Calculated properties

When the (001) surface of Rh in Fm-3m (3.8 Å film) is calculated with PET-MAD-S 1.6 (machine-learned potential), the E_surf is 2.67 J/m².

When the (0001) beta-Si3N4 surface (5.9 Å film) is calculated with PBE, the E_surf is 2.57 J/m². In the lab, Si3N4 (phase not stated) shows a mean surface energy of 1.8 J/m² (powder, clean, not oxidised).

When the magnesium cadmium zinc oxide MgCdZnO3 in P3m1 is calculated with SevenNet-0 (machine-learned potential), the V/N is 11.1 Å³/atom.

We ran PBEsol on BiPd intermetallic in P63/mmc and found that its lattice parameter a is 4.263 Å, its lattice parameter c is 5.617 Å, its mass per unit volume is 11.85 g/cm3, its ⟨dNN⟩ is 2.821 Å and its shortest interatomic distance is 2.808 Å. In the lab, it shows a = 4.23, c = 5.69 Å (diffraction) and a density of 11.88 g/cm³ (sobolevskite, X-ray density).

We ran PBE on the (110) anatase-type ZrO2 surface in I41/amd (5.7 Å film) (remark: doubtful: it includes the strain energy of another functional's geometry) and found that its E_surf is 1.32 J/m². Measurements on ZrO2 (amorphous) find a mean surface energy of 0.7 J/m² (surface enthalpy, derived from calorimetric data).

When ordered AlP0.5As0.5 in P3m1 is calculated with PET-MAD-S 1.6 (machine-learned potential), the V/N is 21.7 Å³/atom.

We ran r²SCAN on neutral V_{Ti} in δ-TiH2 in Fm-3m (48-atom cell) and found that its average outward displacement of the defect's nearest neighbors is 0.003 Å and its largest atomic shift in the host crystal is 0.033 Å.

We ran r²SCAN on Sn_{As} (site 4 of 5) in Al7P2As5 in R3m (1 in 15) (remark: doubtful: the moment doesn't fit the electron count, so bands are partly filled on this k-mesh) and found that its total magnetization of the cell is 0.556 μB and its largest single-site spin moment (m_max) is 0.069 μB.

We ran PW91 on the (11-20) ZnSiN2 surface in P3m1 (7.6 Å film) and found that its electron affinity (EA) is 4.10 eV.

We ran PET-OMat-S (machine-learned potential) on CaIn intermetallic in I4/mmm and found that its V/N is 28.7 Å³/atom.

We ran PW91 on the (001) surface of Co in Fm-3m (15.6 Å film) and found that its DOS within ~0.2 eV of EF is 1.121 states/eV per atom, its spin polarization ratio near the Fermi energy is -74.77 % and its largest single-site spin moment (m_max) is 1.843 μB.

We ran PBEsol on the (11-20) Al2CS surface in P3m1 (8.6 Å film) and found that its calculated smallest direct gap is 1.343 eV.

We ran PET-OMat-S (machine-learned potential) on AlIn3P2AsSb in Pmm2 and found that its longitudinal sound speed in the polycrystalline material is 4.415 km s⁻¹, its vt (polycrystal) is 2.475 km s⁻¹ and its Debye temperature derived from elastic moduli is 270.0 K.

We ran PBEsol+U on AgBiCrMoO8 in I-4 and found that its V/N is 12.9 Å³/atom.

We ran HSE06@PBE on the (10-10) surface of HgTe in P3221 (13.7 Å film) and found that its calculated bandgap is 1.26 eV. Experimentally, bulk HgTe (F-43m) has a band gap of 0 eV (a semimetal, at an unstated temperature).

When the gallium aluminum nitride Ga2AlN3 in Pm is calculated with r2SCAN+rVV10 (remark: doubtful: it includes the strain energy of another functional's geometry), the E_form is -1.06 eV per atom.

We ran PET-OMat-S (machine-learned potential) on Te_{As} in strontium gold arsenide SrAuAs in Cmcm (under +3% of biaxial strain in the (10-10) plane (on the ordered crystal's own axes), 1 in 8) and found that its energy of substitution is -0.21 eV.

We ran PBE+D3(BJ) on Mg_{Zn} (12-fold site) in SrZn13 intermetallic in Fm-3c (1 in 26) and found that its DOS within ~0.4 eV of EF is 0.158 states/eV per atom.

We ran r²SCAN on a neutral Li-on-Ta antisite in ferroelectric LiTaO3 in R3c (40-atom cell) and found that its total magnetization of the cell is 4 μB and its largest single-site spin moment (m_max) is 0.784 μB.

When neutral V_{Hf} in tantalum hafnium carbide TaHfC2 in P-6m2 (32-atom cell) is calculated with optB88-vdW, the DOS within ~0.4 eV of EF is 0.280 states/eV per atom.

When the (111) facet of LuIn3 intermetallic in Pm-3m (7.8 Å film) is calculated with PBEsol, the work function is 4.05 eV.

When the potassium lithium tantalum oxide KLiTa2O6 in R3 is calculated with PBE, the directional harmonic mean hole mass ⟨1/mh*⟩⁻¹ is 1.646 m_e.

When GaB2Al3As6 in P31m is calculated with PBEsol, the E_form is -0.13 eV per atom.

When the (11-20) surface of HCdOCl in P63mc (5.5 Å film) is calculated with HSE06@PBE, the calculated smallest direct gap is 4.527 eV.